Calculated properties

Crystal & Symmetry & System & experiment & Theory & Remark & Calculated band gap [eV] \\
\hline
URuAl5 & #123 & - & - & HSEsol & not the ground state & 0.00 \\
FePt3Cd2 & #123 & - & - & DFT (LDA) & - & 0.00 \\
HfPtIn5 & P4/mmm & - & - & MS-B86bl & - & 0.00 \\
LaPd4Zn & #187 & - & - & DFT (r2SCAN) & - & 0.00 \\
GaSiO3 & #162 & - & - & DFT (r2SCAN) & - & 4.53 \\
Pt2Si & #189 & +4.5% shear deformation between [1-100] and [11-20] & - & hybrid DFT (HSE06) & - & 0.00 \\
In2PbCl2Br2 & #12 & -2.4% equibiaxial strain in (001) & - & hybrid DFT (HSE06) & - & 2.32 \\
BaRh2Sb2 & #139 & - & - & r2SCAN+rVV10 & - & 0.00 \\
CsInTlBi & #160 & - & - & HSE12 & - & 0.00 \\
Ga4NP2As & #156 & 20% unlike-species pairs, P3m1 ordering & - & hybrid DFT (HSE06) & - & 0.00 \\
Ca2Ge3O8 & #12 & - & - & hybrid DFT (HSE06) & - & 5.09 \\
Ga2Al4P5As & #8 & +2% equibiaxial strain in (001) & - & DFT (r2SCAN) & - & 1.66 \\
YFeC2 & #129 & - & - & DFT-PBEsol & - & 0.00 \\
cubic K2TeBr6 & #225 & -3% uniaxial deformation along [001] & unstrained K2TeBr6 (P21/c): optical gap = 2.17 eV (optical) & hybrid DFT (HSE06) & - & 2.49 \\
Co4Al3Si & #146 & +1.8% shear deformation between [1-100] and [0001] & - & DFT-PBEsol & - & 0.00 \\
Hf5C4N & #166 & - & - & DFT (r2SCAN) & - & 0.00 \\
MgHCl & P63/mmc & - & - & B3LYP & - & 4.72 \\
ZrTi4Se10 & #164 & constrained to the ZrTi4S10 lattice & - & DFT (r2SCAN) & - & 0.00 \\
InSiTe3 & #162 & under biaxial strain of +1% in the (0001) plane, other dimensions fixed & - & vdW-DF-C09 & - & 0.44 \\
BaMgAg2As2O8 & #147 & constrained to the BaMgAg2V2O8 lattice & - & TM & - & 1.89 \\
MgMnSe2 & #115 & +2% equibiaxial strain in (001) & - & evGW@r2SCAN & - & 3.14 \\
SnAg3Au3In5 & P3m1 & - & - & HSEsol & - & 0.00 \\
SrZnSi2O6 & #148 & constrained to the SrZnC2O6 lattice & - & hybrid DFT (HSE06) & - & 6.04 \\
CuSbSn & #166 & - & - & DFT-PBEsol & - & 0.00 \\
PbNbO3 & Pm-3m & - & - & DFT (LDA) & - & 0.00 \\
BaLa5S8 & I-4 & - & - & hybrid DFT (HSE06) & - & 0.00 \\
Ba5As3 & #193 & +4.5% equibiaxial strain in (0001) & - & DFT (LDA) & - & 0.00 \\
MgSn2S2Se & I4mm & on the lattice of MgPb2S2Se & - & hybrid DFT (HSE06) & - & 0.86 \\
Ru2As3P & Pm & - & - & HSE12 & - & 1.06 \\
BaIn2O4 & R-3m & +3.6% shear strain between [1-100] and [11-20] & unstrained BaIn2O4 (monoclinic, P21/c): band gap = 2.8 eV (powder, diffuse reflectance) & r2SCAN+D3(BJ) & - & 1.38 \\
C10H8I2N2Ni & C2/c & on the lattice of C10H8I2N2Pt & - & HISS+SOC & - & 2.44 \\
Lu2AlNbO7 & #8 & +1.6% equibiaxial strain in (001) & - & HSE06@PBE & - & 6.03 \\